Simulation summary

When tetragonal HfAu2 (I4/mmm, #139) (at 8 GPa) is calculated with DFT (PBE), the volume is 17.9 Å³/atom.

We ran PET-OMAD-S+D3(BJ) (machine-learned potential) on monoclinic Y3AlO6 (Cm, #8) (at 4 GPa) and found that its volume is 13.1 Å³/atom.

When orthorhombic TiMoCo2Si2 (Pmc21, #26) is calculated with DFT (PBE), the volume is 12.7 Å³/atom.

In the lab, unstrained HoAuSn (F-43m) shows a volume of 24.22 Å³/atom (diffraction). When MgAgAs-type HoAuSn (+2% biaxial strain in the (001) plane) is calculated with DFT (PBEsol), the volume is 25.3 Å³/atom.

When SrSnS3 (Pnma) is calculated with DFT (PBEsol), the volume is 22.2 Å³/atom.

We ran MACE-MPA-0 (machine-learned potential) on antiperovskite Cr3PtN (+2.4% biaxial strain in the (111) plane) and found that its volume is 11.6 Å³/atom.

When trigonal Ge2VBiS5 (P3m1, #156) (at 1.5 GPa) is calculated with rVV10, the volume is 21.1 Å³/atom.

We ran DFT (PBE) on Ruddlesden-Popper Sr2ZrO4 (I4/mmm) (at 4 GPa) and found that its volume is 15.3 Å³/atom.